Calculated properties

## PtNiGeSi (P21/m, No. 11)
optB88-vdW results
remark: doubtful: it includes the strain energy of another functional's geometry
enthalpy of formation: -0.4 eV atom⁻¹

## zirconium nitride chloride, neutral vacancy on the zirconium sublattice in a sheet, simulation box of 24 atoms
GGA-PBEsol results
remark: doubtful
conduction band minimum below the vacuum level: 6.4 eV

## hafnium titanate (P21212, No. 18)
GGA-PBEsol results
enthalpy of formation: -3.3 eV atom⁻¹
experiment: HfTiO4 (orthorhombic alpha-PbO2 type, disordered, Pbcn): formation enthalpy -2034 kJ/mol (powder, 298 K, oxide-melt solution calorimetry with tabulated oxide enthalpies)

## (11-20)-oriented Si2CGe surface (R3m, No. 160), d_slab = 8.5 Å
GGA-PBEsol results
specific surface energy: 0.5 J/m2

## MoReS4 (Pmma, No. 51), 2D slab, 1L
PBE+D3(BJ) results
work function φ: 4.5 eV

## Ca2VN3 (C2/c)
GGA-PBEsol results
lattice parameter a: 5.542 Å
unit cell dimension b: 10.32 Å
c-axis length: 11.50 Å
ρ_calc: 3.499 g cm⁻³
mean nearest-neighbour distance: 1.986 Å
β (conventional cell): 92.23 °
experiment: a = 5.595, b = 10.41, c = 11.622 Å (powder, 293 K, diffraction, on the paper's own axes)

## gallium oxide, film with its surfaces parallel to the (0001) planes, thickness ~9 Å, Sc replacing the outermost Ga atoms
GGA-PBEsol results
ionization energy: 3.9 eV

## (101)-oriented tetragonal thallium indium diselenide surface, d_slab = 5.2 Å
GGA-PBEsol results
conduction band minimum below the vacuum level: 3.3 eV

## TlInS2-II (R-3m), (11-20) surface, 5.8 Å film
HSE06 results
calculated energy gap: 1.7 eV
experiment: bulk TlInS2 (C2/c): band gap 2.2 eV (indirect)

## Zr2Ti2CN3 (R3m), neutral Ti vacancy (next to 6 N), 32-atom cell, from the pure elements
r²SCAN results
formation energy: 3.5 eV

## (100)-oriented ZrTiSi2 surface (Pmn21, No. 31), d_slab = 3.7 Å
optB88-vdW results
work function φ: 4.2 eV

## Ca3VCAs2 (P-6m2, No. 187), vanadium-site antimony, 1 out of 4
GGA-PBEsol results
lattice parameter a: 3.776 Å
c-axis length: 12.71 Å
mean distance between the dopant and its 3 nearest neighbours: 2.533 Å
relative change in mean atomic volume: 3.674 %

## Sn2GeSiO8 (P2/m)
MACE-MPA-0 (machine-learned potential) results
arithmetic mean of the Voigt and Reuss shear moduli: 113.2 GPa
VRH Young's modulus: 286.5 GPa
highest Γ-point phonon frequency of the simulation cell: 797.0 cm⁻¹
Poisson's ratio from the Hill-averaged bulk and shear moduli: 0.266
speed of sound (longitudinal, polycrystalline): 7.659 km s⁻¹
aggregate shear-wave velocity VS: 4.327 km s⁻¹

## (100)-oriented Ga2Al3Sb5 surface (Imm2, No. 44), d_slab = 8.7 Å
r²SCAN results
conduction band minimum below the vacuum level: 4.0 eV

## (11-20)-oriented GaAl2P3 surface (P3m1, No. 156), d_slab = 3.8 Å
GLLB-SC results
calculated lowest direct bandgap: 3.732 eV

## CaPd2Ge2 (I4/mmm), Sr substituting for Ca, 1 in 5
WC results
electronic DOS in a window of about ±0.4 eV centered on the Fermi energy: 0.519 states/eV per atom